DyRuAsO (P4/nmm): theory against experiment

Lattice constant a: calculated: PBEsol 3.99 Å | measured: 4.017 Å (295 K, diffraction); 4.022 Å
Volume: calculated: SOGGA 15.73 Å³/atom; PBEsol 15.93 Å³/atom; PET-OMat-S (machine-learned potential) 16.48 Å³/atom; r²SCAN 16.5 Å³/atom; HSE06 16.3 Å³/atom | measured: 16.20 Å³/atom (295 K, diffraction)
Lattice constant c: calculated: PBEsol 8.004 Å | measured: 8.05 Å; 8.033 Å (295 K, diffraction)